CsRbTe2 in Pmc21, -2% biaxial strain in the (001) plane by GLLB-SC → calculated band gap 1.96 eV
Ba2SrPbPt2O6 in Cm, +1.6% biaxial strain in the (010) plane, other dimensions held by hybrid DFT (HSE06) → calculated band gap 1.91 eV
ZrSn2S5Se in P3m1 by HSE06+D3(BJ) → calculated band gap 1.29 eV
Sn4TiS4Se6 in P3m1 by HISS → calculated band gap 1.40 eV
MgZr2Al in P4/mmm by HSE12s → calculated band gap 0.00 eV
cubic perovskite BaMoO3 in Pm-3m, -3% uniaxial strain along [111] by HSE12s+SOC → calculated band gap 0.00 eV
InAsS3 in C2/m by r2SCAN+D4 → calculated band gap 1.17 eV
γ''-NbNi3, +1% uniaxial strain along [110] by hybrid DFT (HSE06) → calculated band gap 0.00 eV
LaScO3 in P-6m2, on the lattice of LaYO3 by DFT (PBEsol) → calculated band gap 1.47 eV; vs measured: unstrained LaScO3 (Pnma): band gap = 6.0 eV (onset of optical conductivity)
CuAg3O2 in C2/m by HSEsol → calculated band gap 1.41 eV
NiAgIn4 in P4/mmm, at 6 GPa by hybrid DFT (HSE06) → calculated band gap 0.00 eV
TaMoSe2Te2 in P3m1, +1.6% biaxial strain in the (0001) plane, other dimensions held by r2SCAN+rVV10 → calculated band gap 0.00 eV
Sc3BSn in Pm-3m by hybrid DFT (HSE06) → calculated band gap 0.00 eV
Mg2PN3 in Cmc21, +2% biaxial strain in the (100) plane by WC → calculated band gap 3.45 eV; vs measured: unstrained Mg2PN3 (Cmc21): band gap = 5.0 eV (powder, diffuse reflectance)
zinc-blende BP in F-43m, -2.4% uniaxial strain along [001] by GFN1-xTB (tight binding) → calculated band gap 1.73 eV; vs measured: unstrained BP (adamantine, F-43m): band gap = 2.0 eV (300 K)
HfSi in Cmcm by N12-SX → calculated band gap 0.00 eV
L12 MnPt3, -1% biaxial strain in the (111) plane by PBEsol+SOC → calculated band gap 0.00 eV
Ge3S5Se in R3 by rVV10 → calculated band gap 0.28 eV
Zr2CO in R-3m, -0.5% uniaxial strain along [0001] by HISS+SOC → calculated band gap 0.00 eV
SrPbAlNbO6 in F-43m by OFR2 → calculated band gap 3.11 eV
LaMoN3 in Pmc21, +1.6% uniaxial strain along [010] by hybrid DFT (HSE06) → calculated band gap 1.80 eV
Ti3Ir2NiAl3 in P-62m, +4.5% biaxial strain in the (0001) plane by BEEF-vdW → calculated band gap 0.00 eV
ZnAl2Se4 in P-42m by DFT (LDA) → calculated band gap 2.12 eV; vs measured: ZnAl2Se4 (I-4): band gap = 3.52 eV (13 K, optical energy gap)
V3Fe in Pm-3n, -2.25% biaxial strain in the (001) plane by TM → calculated band gap 0.00 eV